Computed values

monoclinic AgAl3 (C2/c) by r2SCAN+SOC → cell volume per atom 16.4 Å³/atom
hexagonal Ru5Ni (P-6m2), uniaxial strain ∥ [1-100]: +2.4% by PET-OMat-S (machine-learned potential) → cell volume per atom 13.5 Å³/atom
orthorhombic Nb8In (Fmmm) by r2SCAN → cell volume per atom 18.4 Å³/atom
SrRuCuSi2 (I-4m2) by AM05 → cell volume per atom 17.1 Å³/atom
tetragonal GaAsS4 (I-4) by rev-vdW-DF2 → cell volume per atom 23.4 Å³/atom
rhombohedral SrPtCuZn (R3m), uniaxial strain ∥ [1-100]: +2.4% by SG4 → cell volume per atom 21.3 Å³/atom
trigonal Fe2Co (P-3m1) by HSE06 → cell volume per atom 11.8 Å³/atom
orthorhombic Ga3AlPSb3 (Amm2) by HSE06 → cell volume per atom 26.8 Å³/atom
KRbRuO2Cl4 (I-4m2) by r2SCAN+D3(BJ) → cell volume per atom 23.9 Å³/atom
rhombohedral BaMgS2O8 (R-3), +2.4% isotropic strain within the (10-10) plane by SevenNet-0+D3(BJ) (machine-learned potential) → cell volume per atom 13.2 Å³/atom
monoclinic Sr2Sc2O5 (C2/m) by HSE06 → cell volume per atom 14.8 Å³/atom
TiSiC2 (R3m) by SevenNet-l3i5 (machine-learned potential) → cell volume per atom 11.7 Å³/atom
trigonal BaHfV2O8 (P-3m1), +2% isotropic strain within the (10-10) plane by PET-MAD-S 1.6 (machine-learned potential) → cell volume per atom 17.0 Å³/atom
cubic Sn6SiO8 (F-43m) by PBEsol → cell volume per atom 18.1 Å³/atom; vs experimental value: Sn6SiO8 (P63mc): volume = 18.77 Å³/atom (diffraction)
orthorhombic Zr2Nb2CoIrSi4 (C222) by PBEsol → cell volume per atom 15.9 Å³/atom
rhombohedral AlBAs2 (R3m), pressure: 5 GPa by CHGNet 0.3.0 (machine-learned potential) → cell volume per atom 17.1 Å³/atom
tetragonal Ti3Si3Mo2Ru4 (I4/mmm) by HSE06 → cell volume per atom 13.6 Å³/atom
orthorhombic MgYNO (Pmc2_1) by HSE06 → cell volume per atom 14.3 Å³/atom
InGa2P3 (Cmc21), -1.2% biaxial strain in the (100) plane by GFN1-xTB (tight binding) → cell volume per atom 23.1 Å³/atom
orthorhombic In3GaAs3Sb (Pmm2) by r2SCAN → cell volume per atom 28.5 Å³/atom
TaV2SiC4 (P3m1), -1% biaxial strain in the (10-10) plane by PBEsol → cell volume per atom 11.5 Å³/atom
rhombohedral MgCN2 (R-3m), +1.5% isotropic strain within the (0001) plane by PBEsol → cell volume per atom 11.1 Å³/atom
SiC (Imm2), +1.6% biaxial strain in the (100) plane by Tersoff (force field) → cell volume per atom 10.7 Å³/atom; vs experimental value: unstrained SiC (R3m): volume = 10.33 Å³/atom (diffraction)
CoGe2 (Cmce) by HISS → cell volume per atom 13.6 Å³/atom
In4AlGaN6 (Pm), -1% uniaxial strain along [100] by PET-OMat-S (machine-learned potential) → cell volume per atom 14.3 Å³/atom
orthorhombic AgCNS by TM (remark: doubtful: it relaxed to a cell whose proportions differ from the given one's by over 8%) → cell volume per atom 18.2 Å³/atom; vs experimental value: volume = 20.16 Å³/atom (diffraction)
tetragonal Cu2InMnSe4 (I-42m) by PBEsol → cell volume per atom 22.5 Å³/atom
trigonal CaIn2Ga2 (P-3m1) by optB88-vdW → cell volume per atom 25.7 Å³/atom
orthorhombic InAlGa2P4 (Amm2) by PET-OMAD-S (machine-learned potential) → cell volume per atom 21.5 Å³/atom
orthorhombic HfZrCoNi (Amm2), +1% isotropic strain within the (001) plane by PET-OMat-S (machine-learned potential) → cell volume per atom 16.3 Å³/atom
hexagonal Fe3GaSi2 (P6/mmm) by PBEsol → cell volume per atom 13.1 Å³/atom
rhombohedral PdPtNiSi3 (R3m) by r2SCAN+rVV10 → cell volume per atom 14.7 Å³/atom